r²SCAN gives La$_{6}$Sn$_{3}$N$_{2}$ [I4/mmm] (remark: metallic, and in good metals electrons carry most of the heat) a Pugh's ratio B/G of 1.97, a P-wave velocity V$_{P}$ of 3.93 km s⁻¹, a shear wave velocity of 2.16 km s⁻¹, a Debye sound velocity v$_{D}$ of 2.41 km s⁻¹, a Debye temperature θ$_{D}$ of 231 K and a glass limit of κ$_{lat}$ of 0.48 W/(m·K). r²SCAN gives Ir$_{2}$VTe$_{6}$ [C2/m] a Pugh's ratio B/G of 1.69, a P-wave velocity V$_{P}$ of 3.84 km s⁻¹, a shear wave velocity of 2.21 km s⁻¹, a Debye sound velocity v$_{D}$ of 2.45 km s⁻¹, a Debye temperature θ$_{D}$ of 250 K and a glass limit of κ$_{lat}$ of 0.54 W/(m·K). r²SCAN gives α-KNO$_{3}$ a Pugh's ratio B/G of 2.16, a P-wave velocity V$_{P}$ of 3.84 km s⁻¹, a shear wave velocity of 2.05 km s⁻¹, a Debye sound velocity v$_{D}$ of 2.29 km s⁻¹, a Debye temperature θ$_{D}$ of 274 K and a glass limit of κ$_{lat}$ of 0.71 W/(m·K). r²SCAN predicts that Zr$_{2}$ZnSi [P2$_{1}$/m] (remark: metallic, and in good metals electrons carry most of the heat) has a Pugh's ratio B/G of 1.57, a P-wave velocity V$_{P}$ of 6.24 km s⁻¹, a shear wave velocity of 3.66 km s⁻¹, a Debye sound velocity v$_{D}$ of 4.06 km s⁻¹, a Debye temperature θ$_{D}$ of 458 K and a glass limit of κ$_{lat}$ of 1.1 W/(m·K). r2SCAN+rVV10 predicts that BaYTe2F [P4/mmm] has a Pugh's ratio B/G of 1.81, a P-wave velocity V$_{P}$ of 4.09 km s⁻¹, a shear wave velocity of 2.31 km s⁻¹, a Debye sound velocity v$_{D}$ of 2.57 km s⁻¹, a Debye temperature θ$_{D}$ of 242 K and a glass limit of κ$_{lat}$ of 0.49 W/(m·K). r²SCAN gives TaCoAu [I4mm] (remark: metallic, and in good metals electrons carry most of the heat) a Pugh's ratio B/G of 2.55, a P-wave velocity V$_{P}$ of 4.51 km s⁻¹, a shear wave velocity of 2.29 km s⁻¹, a Debye sound velocity v$_{D}$ of 2.57 km s⁻¹, a Debye temperature θ$_{D}$ of 309 K and a glass limit of κ$_{lat}$ of 0.83 W/(m·K). r²SCAN gives MgFeRh$_{14}$ [P4/mmm] (remark: metallic, and in good metals electrons carry most of the heat) a Pugh's ratio B/G of 1.85, a P-wave velocity V$_{P}$ of 6.10 km s⁻¹, a shear wave velocity of 3.42 km s⁻¹, a Debye sound velocity v$_{D}$ of 3.80 km s⁻¹, a Debye temperature θ$_{D}$ of 472 K and a glass limit of κ$_{lat}$ of 1.3 W/(m·K). r2SCAN+U predicts that Mn$_{3}$Fe$_{2}$Ti(PO$_{4}$)$_{6}$ [P1] has a Pugh's ratio B/G of 2.40, a P-wave velocity V$_{P}$ of 7.80 km s⁻¹, a shear wave velocity of 4.03 km s⁻¹, a Debye sound velocity v$_{D}$ of 4.52 km s⁻¹, a Debye temperature θ$_{D}$ of 587 K and a glass limit of κ$_{lat}$ of 1.7 W/(m·K). r²SCAN gives Sc$_{8}$FeGa$_{3}$ [P6$_{3}$mc] (remark: metallic, and in good metals electrons carry most of the heat) a Pugh's ratio B/G of 1.73, a P-wave velocity V$_{P}$ of 5.39 km s⁻¹, a shear wave velocity of 3.08 km s⁻¹, a Debye sound velocity v$_{D}$ of 3.43 km s⁻¹, a Debye temperature θ$_{D}$ of 375 K and a glass limit of κ$_{lat}$ of 0.87 W/(m·K). r2SCAN+rVV10 predicts that C$_{12}$H$_{20}$Cl$_{8}$N$_{2}$Ni$_{3}$O$_{2}$ [P$\bar{1}$] has a Pugh's ratio B/G of 2.13, a P-wave velocity V$_{P}$ of 3.90 km s⁻¹, a shear wave velocity of 2.09 km s⁻¹, a Debye sound velocity v$_{D}$ of 2.34 km s⁻¹, a Debye temperature θ$_{D}$ of 307 K and a glass limit of κ$_{lat}$ of 0.88 W/(m·K). r2SCAN+rVV10 predicts that C$_{7}$H$_{6}$N$_{4}$Zn [C2/c] has a Pugh's ratio B/G of 3.55, a P-wave velocity V$_{P}$ of 3.97 km s⁻¹, a shear wave velocity of 1.80 km s⁻¹, a Debye sound velocity v$_{D}$ of 2.03 km s⁻¹, a Debye temperature θ$_{D}$ of 266 K and a glass limit of κ$_{lat}$ of 0.82 W/(m·K). r2SCAN+U gives Fe$_{2}$SiO$_{4}$ [R$\bar{3}$] a Pugh's ratio B/G of 3.05, a P-wave velocity V$_{P}$ of 7.73 km s⁻¹, a shear wave velocity of 3.69 km s⁻¹, a Debye sound velocity v$_{D}$ of 4.15 km s⁻¹, a Debye temperature θ$_{D}$ of 574 K and a glass limit of κ$_{lat}$ of 1.8 W/(m·K). In the lab, Fe2SiO4 (Pnma) shows a mean speed of sound of 3.786 km/s (measured elastic constants) and a Debye temperature of 511 K (from elastic constants, acoustic Debye temperature). In the lab, Fe2SiO4 (fayalite (olivine), Pnma) shows a transverse speed of sound of 3.49 km/s. In the lab, Fe2SiO4 (olivine, Pnma) shows a longitudinal speed of sound of 6.839 km/s (single crystal, 298 K, Hill average of single-crystal constants, resonance). r²SCAN gives La$_{10}$Bi$_{8}$O$_{27}$ [P1] a Pugh's ratio B/G of 2.14, a P-wave velocity V$_{P}$ of 3.77 km s⁻¹, a shear wave velocity of 2.02 km s⁻¹, a Debye sound velocity v$_{D}$ of 2.26 km s⁻¹, a Debye temperature θ$_{D}$ of 256 K and a glass limit of κ$_{lat}$ of 0.63 W/(m·K). r²SCAN predicts that ScCoNiIn [F$\bar{4}$3m] (remark: metallic, and in good metals electrons carry most of the heat) has a Pugh's ratio B/G of 1.68, a P-wave velocity V$_{P}$ of 5.40 km s⁻¹, a shear wave velocity of 3.11 km s⁻¹, a Debye sound velocity v$_{D}$ of 3.46 km s⁻¹, a Debye temperature θ$_{D}$ of 415 K and a glass limit of κ$_{lat}$ of 1.1 W/(m·K). r²SCAN predicts that La$_{2}$MgAl$_{3}$ [R$\bar{3}$m] (remark: metallic, and in good metals electrons carry most of the heat) has a Pugh's ratio B/G of 1.42, a P-wave velocity V$_{P}$ of 5.12 km s⁻¹, a shear wave velocity of 3.09 km s⁻¹, a Debye sound velocity v$_{D}$ of 3.41 km s⁻¹, a Debye temperature θ$_{D}$ of 355 K and a glass limit of κ$_{lat}$ of 0.77 W/(m·K). r²SCAN predicts that La$_{6}$Mg$_{23}$Se [Fm$\bar{3}$m] (remark: metallic, and in good metals electrons carry most of the heat) has a Pugh's ratio B/G of 1.71, a P-wave velocity V$_{P}$ of 4.83 km s⁻¹, a shear wave velocity of 2.77 km s⁻¹, a Debye sound velocity v$_{D}$ of 3.08 km s⁻¹, a Debye temperature θ$_{D}$ of 309 K and a glass limit of κ$_{lat}$ of 0.66 W/(m·K). r²SCAN predicts that V$_{2}$Ni$_{9}$Sn [P4/mmm] (remark: metallic, and in good metals electrons carry most of the heat) has a Pugh's ratio B/G of 2.28, a P-wave velocity V$_{P}$ of 6.11 km s⁻¹, a shear wave velocity of 3.21 km s⁻¹, a Debye sound velocity v$_{D}$ of 3.59 km s⁻¹, a Debye temperature θ$_{D}$ of 474 K and a glass limit of κ$_{lat}$ of 1.4 W/(m·K). r²SCAN predicts that La$_{12}$Ni$_{6}$Au [Im$\bar{3}$] (remark: metallic, and in good metals electrons carry most of the heat) has a Pugh's ratio B/G of 3.42, a P-wave velocity V$_{P}$ of 2.86 km s⁻¹, a shear wave velocity of 1.31 km s⁻¹, a Debye sound velocity v$_{D}$ of 1.48 km s⁻¹, a Debye temperature θ$_{D}$ of 146 K and a glass limit of κ$_{lat}$ of 0.34 W/(m·K). r²SCAN gives La2MnFe2 [C2/m] (remark: metallic, and in good metals electrons carry most of the heat) a Pugh's ratio B/G of 2.28, a P-wave velocity V$_{P}$ of 3.46 km s⁻¹, a shear wave velocity of 1.82 km s⁻¹, a Debye sound velocity v$_{D}$ of 2.04 km s⁻¹, a Debye temperature θ$_{D}$ of 215 K and a glass limit of κ$_{lat}$ of 0.50 W/(m·K). r2SCAN+rVV10 predicts that AlSe [P$\bar{6}$m2] has a Pugh's ratio B/G of 1.66, a P-wave velocity V$_{P}$ of 3.97 km s⁻¹, a shear wave velocity of 2.29 km s⁻¹, a Debye sound velocity v$_{D}$ of 2.55 km s⁻¹, a Debye temperature θ$_{D}$ of 259 K and a glass limit of κ$_{lat}$ of 0.56 W/(m·K). r²SCAN predicts that Sc3CoCu [Fmmm] (remark: metallic, and in good metals electrons carry most of the heat) has a Pugh's ratio B/G of 3.54, a P-wave velocity V$_{P}$ of 4.87 km s⁻¹, a shear wave velocity of 2.20 km s⁻¹, a Debye sound velocity v$_{D}$ of 2.49 km s⁻¹, a Debye temperature θ$_{D}$ of 283 K and a glass limit of κ$_{lat}$ of 0.75 W/(m·K). r2SCAN+rVV10 predicts that SnGeAsP [P3m1] has a Pugh's ratio B/G of 1.41, a P-wave velocity V$_{P}$ of 4.16 km s⁻¹, a shear wave velocity of 2.51 km s⁻¹, a Debye sound velocity v$_{D}$ of 2.77 km s⁻¹, a Debye temperature θ$_{D}$ of 287 K and a glass limit of κ$_{lat}$ of 0.62 W/(m·K). r²SCAN predicts that ScTiSb [I4/mmm] (remark: metallic, and in good metals electrons carry most of the heat) has a Pugh's ratio B/G of 1.72, a P-wave velocity V$_{P}$ of 5.21 km s⁻¹, a shear wave velocity of 2.98 km s⁻¹, a Debye sound velocity v$_{D}$ of 3.31 km s⁻¹, a Debye temperature θ$_{D}$ of 356 K and a glass limit of κ$_{lat}$ of 0.81 W/(m·K). r²SCAN predicts that Heusler Co$_{2}$FeSn [Fm$\bar{3}$m] (remark: metallic, and in good metals electrons carry most of the heat) has a Pugh's ratio B/G of 2.14, a P-wave velocity V$_{P}$ of 5.67 km s⁻¹, a shear wave velocity of 3.04 km s⁻¹, a Debye sound velocity v$_{D}$ of 3.40 km s⁻¹, a Debye temperature θ$_{D}$ of 428 K and a glass limit of κ$_{lat}$ of 1.2 W/(m·K). r2SCAN+rVV10 predicts that YbPo [Fm-3m] has a Pugh's ratio B/G of 1.43, a P-wave velocity V$_{P}$ of 2.81 km s⁻¹, a shear wave velocity of 1.69 km s⁻¹, a Debye sound velocity v$_{D}$ of 1.87 km s⁻¹, a Debye temperature θ$_{D}$ of 173 K and a glass limit of κ$_{lat}$ of 0.34 W/(m·K). r2SCAN+U gives Mg$_{3}$Cr$_{2}$O$_{8}$ [C222$_{1}$] a Pugh's ratio B/G of 1.80, a P-wave velocity V$_{P}$ of 7.65 km s⁻¹, a shear wave velocity of 4.32 km s⁻¹, a Debye sound velocity v$_{D}$ of 4.81 km s⁻¹, a Debye temperature θ$_{D}$ of 646 K and a glass limit of κ$_{lat}$ of 1.8 W/(m·K). r2SCAN+U gives Co$_{3}$O$_{2}$F$_{4}$ [P2$_{1}$/c] a Pugh's ratio B/G of 2.62, a P-wave velocity V$_{P}$ of 6.59 km s⁻¹, a shear wave velocity of 3.31 km s⁻¹, a Debye sound velocity v$_{D}$ of 3.72 km s⁻¹, a Debye temperature θ$_{D}$ of 501 K and a glass limit of κ$_{lat}$ of 1.5 W/(m·K). r²SCAN predicts that SrZn2Al6 [P4/mmm] (remark: metallic, and in good metals electrons carry most of the heat) has a Pugh's ratio B/G of 2.27, a P-wave velocity V$_{P}$ of 5.45 km s⁻¹, a shear wave velocity of 2.87 km s⁻¹, a Debye sound velocity v$_{D}$ of 3.21 km s⁻¹, a Debye temperature θ$_{D}$ of 362 K and a glass limit of κ$_{lat}$ of 0.89 W/(m·K). r2SCAN+U gives Co$_{2}$P$_{3}$O$_{10}$ [C2/c] a Pugh's ratio B/G of 2.12, a P-wave velocity V$_{P}$ of 5.61 km s⁻¹, a shear wave velocity of 3.02 km s⁻¹, a Debye sound velocity v$_{D}$ of 3.37 km s⁻¹, a Debye temperature θ$_{D}$ of 406 K and a glass limit of κ$_{lat}$ of 1.1 W/(m·K). r²SCAN predicts that HfTiFe2 [Fm-3m] (remark: metallic, and in good metals electrons carry most of the heat) has a Pugh's ratio B/G of 1.84, a P-wave velocity V$_{P}$ of 5.74 km s⁻¹, a shear wave velocity of 3.22 km s⁻¹, a Debye sound velocity v$_{D}$ of 3.59 km s⁻¹, a Debye temperature θ$_{D}$ of 443 K and a glass limit of κ$_{lat}$ of 1.2 W/(m·K). r²SCAN predicts that Cu$_{4}$Te$_{5}$O$_{12}$Cl$_{4}$ [P4/n] has a Pugh's ratio B/G of 2.38, a P-wave velocity V$_{P}$ of 3.97 km s⁻¹, a shear wave velocity of 2.06 km s⁻¹, a Debye sound velocity v$_{D}$ of 2.30 km s⁻¹, a Debye temperature θ$_{D}$ of 269 K and a glass limit of κ$_{lat}$ of 0.69 W/(m·K). r²SCAN predicts that CsTl(BH4)2 [R-3m] has a Pugh's ratio B/G of 2.23, a P-wave velocity V$_{P}$ of 2.61 km s⁻¹, a shear wave velocity of 1.38 km s⁻¹, a Debye sound velocity v$_{D}$ of 1.55 km s⁻¹, a Debye temperature θ$_{D}$ of 188 K and a glass limit of κ$_{lat}$ of 0.50 W/(m·K).